DFT results

According to hybrid DFT (HSE06), cubic K2PdF6 (potassium hexafluoropalladate(IV)) [Fm-3m] has a V/N of 16.3 Å3/atom. Experimentally, K2PdF6 (P-3m1) has a volume of 14.68 Å³/atom (diffraction).